Computed values

DD-RSH-CAM predicts that Ga2Al3P5 (space group C2) (in the unit cell of Ga2Al3As5) has a computed energy band gap of 2.47 eV. LAK predicts that NiAg4Al5 (space group P4/mmm) has a computed energy band gap of 0.00 eV. HSE06 gives Sc2In2AlN5 (space group R3m) a computed energy band gap of 2.98 eV. OFR2 predicts that V2CuS4 (space group Imm2) (at 10 GPa) has a computed energy band gap of 0.00 eV. Experimentally, V2CuS4 (spinel, Fd-3m) at ambient pressure has a band gap of 0 eV (a metal, no gap). r2SCAN+rVV10 predicts that GaAlB2N4 (space group Pm) has a computed energy band gap of 4.43 eV. rSCAN gives ScGaAlN3 (space group I4mm) (uniaxially strained by -0.8% along [001]) a computed energy band gap of 1.21 eV. rSCAN gives Cu3Au-type HfIr3 (external pressure of 2 GPa) a computed energy band gap of 0.00 eV. RS-DDH gives YHBrI (space group P6_3mc) (+2% strain along the [0001] axis, no transverse cell relaxation) a computed energy band gap of 4.63 eV. B3LYP predicts that chalcopyrite ZnSnP2 (biaxial ε∥ = +1%, (001) plane) has a computed energy band gap of 1.89 eV. Measurements on unstrained ZnSnP2 (chalcopyrite, I-42d) find a band gap of 1.66 eV (at Γ). HSE06 gives HfSiO4 (space group I4_1/amd) ([110]–[001] shear strain: +1.5%) a computed energy band gap of 6.75 eV. As measured, unstrained HfSiO4 (amorphous) has a band gap of 6.0 eV. HSE06 gives MoAu5 (space group P2/m) a computed energy band gap of 0.00 eV. HSE06 predicts that Sc2In2GaN5 (space group C2/m) has a computed energy band gap of 2.52 eV. HSE06 predicts that LaScCu2O4 (space group P-3m1) has a computed energy band gap of 3.62 eV. GW (G0W0@HSE06) predicts that SrAs2Se2S2 (space group P1) has a computed energy band gap of 2.44 eV. HSE06 gives CdSiN2 (space group I-42d) a computed energy band gap of 2.93 eV. rVV10 gives Sb4S5 (space group P21) a computed energy band gap of 1.19 eV. GW (G0W0@LDA) predicts that Na3TeF (space group Pm-3m) has a computed energy band gap of 3.82 eV. LDA predicts that CaPdTe (space group I41md) (on the lattice of SrPdTe) has a computed energy band gap of 0.00 eV. MGGAC gives MgSnPAs (space group Cc) a computed energy band gap of 2.15 eV. BEEF-vdW predicts that Hf2Te5Se (space group Pm) has a computed energy band gap of 0.00 eV. HISS gives Ba2InO3F (space group P4/nmm) a computed energy band gap of 4.51 eV. In the lab, it shows a band gap of 4.28 eV (powder, diffuse reflectance). vdW-DF2 gives SrPtNi (space group Imma) a computed energy band gap of 0.00 eV. SCAN gives NbMo2Al9 (space group Fmmm) a computed energy band gap of 0.00 eV. mBJ predicts that Cd3ZnO4 (space group Pm) (+1.8% shear strain between [001] and [010]) has a computed energy band gap of 1.64 eV. Experimentally, unstrained Cd3ZnO4 (alloy, Fm-3m) has an optical gap of 2.8 eV.